Q: What does BLYP give for L21 AlNbNi₂?
A: The magnetic moment is 0.00 μB/atom.

Q: What does optB88-vdW give for monoclinic FePS₃ (space group C2/m)?
A: The magnetic moment is 0.00 μB/atom.

Q: What does BEEF-vdW give for spinel CdCr2S4 (space group Fd-3m)?
A: The magnetic moment is 0.86 μB/atom.
Experiment gives it a saturation moment per atom of 0.86 μB (spinel).

Q: What does vdW-DF-cx give for orthorhombic LaFeO3 (space group Pnma)?
A: The magnetic moment is 0.60 μB/atom.
As measured, it has a saturation moment per atom of 0.0088 μB (orthorhombic perovskite, single crystal, in a saturating field, weak ferromagnetic moment of canted antiferromagnet, bulk).

Q: What does rev-vdW-DF2 give for GdAlO3 perovskite (space group Pnma) (remark: in its own antiferromagnetic order)?
A: The magnetic moment is 0.00 μB/atom.

Task: estimate the r2SCANh result for Na2MnGe2Se6 (space group I4/mcm) (remark: in its own antiferromagnetic order).
Answer: magnetic moment 0.00 μB/atom

Task: estimate the r2SCAN+D3 result for orthorhombic GdSi (space group Pnma) (remark: in its own antiferromagnetic order).
Answer: magnetic moment 0.00 μB/atom
As measured, it has a saturation moment per atom of 3.65 μB (single crystal, in a saturating field, 4.2 K, pulsed-field magnetization up to 40 T).

Q: What does RPBE give for siderite (FeCO3) (space group R-3c) (remark: in its own antiferromagnetic order)?
A: The magnetic moment is 0.00 μB/atom.

Task: estimate the r2SCAN+rVV10 result for orthorhombic CoBaF₄ (space group Cmc2₁) (remark: in its own antiferromagnetic order).
Answer: magnetic moment 0.00 μB/atom

Q: What does RPBE give for tetragonal Au₂Zr (space group I4/mmm) (remark: in its own antiferromagnetic order)?
A: The magnetic moment is 0.00 μB/atom.

Q: What does PBE+D3 give for hexagonal AuEuSb (space group P6₃/mmc)?
A: The magnetic moment is 2.33 μB/atom.
In experiments on AuEuSb (P63/mmc), the saturation moment per atom is 2.273 μB (single crystal, in a saturating field, in the basal plane, Isothermal magnetization at 2 K).

Task: estimate the r²SCAN result for Ti5Si3 (space group P63/mcm).
Answer: magnetic moment 0.00 μB/atom

Task: estimate the rVV10 result for Cr2O3 (space group R-3c) (remark: in its own antiferromagnetic order).
Answer: magnetic moment 0.00 μB/atom

Task: estimate the revPBE+D3 result for orthorhombic MnGdO₃ (space group Pnma).
Answer: magnetic moment 0.60 μB/atom

Task: estimate the BLYP result for corundum-type Ti₂O₃ (space group R-3c).
Answer: magnetic moment 0.00 μB/atom

Task: estimate the HSE06 result for C40 TaSi₂.
Answer: magnetic moment 0.00 μB/atom